cadmium copper zinc oxide (CdCu2ZnO4) in Cmmm
functional: SevenNet-0 (machine-learned potential)
mean atomic volume: 10.7 Å³ per atom

intermetallic Hf2Ti2Mn3Ir in Pmmm
functional: MACE-MPA-0 (machine-learned potential)
mean atomic volume: 15.1 Å³ per atom

ZrTiSi2Se2 in P4mm
functional: SOGGA
mean atomic volume: 16.7 Å³ per atom

iron silicide (FeSi2) in Cmce, ε_biax = -3% in the (010) plane
functional: PBEsol
mean atomic volume: 11.6 Å³ per atom
measured: unstrained FeSi2 (Cmce): volume 12.54 Å³/atom (diffraction)

Mn3PtNi2 in Pmma
functional: PBEsol
mean atomic volume: 12.8 Å³ per atom

intermetallic PtCoNi2Al4 in Amm2
functional: PET-OMat-S (machine-learned potential)
mean atomic volume: 12.6 Å³ per atom

intermetallic Hf2Pt2GaBi in P-4m2
functional: BLYP
mean atomic volume: 22.5 Å³ per atom

intermetallic FeNi5 in P4/mmm, ε_biax = +2% in the (001) plane
functional: PBEsol
mean atomic volume: 10.7 Å³ per atom

Ba2Nb5O9 in P4/mmm, +0.75% biaxial strain in the (100) plane
functional: SevenNet-l3i5 (machine-learned potential)
mean atomic volume: 14.0 Å³ per atom
measured: unstrained Ba2Nb5O9 (P4/mmm): volume 13.29 Å³/atom (diffraction)

intermetallic FePt3Ni12 in P4/mmm
functional: MACE-MPA-0 (machine-learned potential)
mean atomic volume: 12.0 Å³ per atom

chalcopyrite CdGeAs2
functional: PET-OMat-S (machine-learned potential)
mean atomic volume: 26.4 Å³ per atom

TiNbSi2As2 in P4mm
functional: HSE06
mean atomic volume: 15.7 Å³ per atom

Ag2CdSiS2Se2 in C2, +1.6% uniaxial strain parallel to [010]
functional: HSE06
mean atomic volume: 24.1 Å³ per atom

sodium mercury tin selenide (Na2HgSnSe4) in I-42m
functional: LDA
mean atomic volume: 23.6 Å³ per atom

intermetallic Ti2WMoCo8 in P3m1, under an applied pressure of 1.5 GPa
functional: EAM (force field)
mean atomic volume: 12.9 Å³ per atom

C2H5N11O2 in P-1, under an applied pressure of 4.5 GPa
functional: rVV10
mean atomic volume: 8.8 Å³ per atom
measured: C2H5N11O2 (P-1) at ambient pressure: volume 10.44 Å³/atom (153 K, diffraction)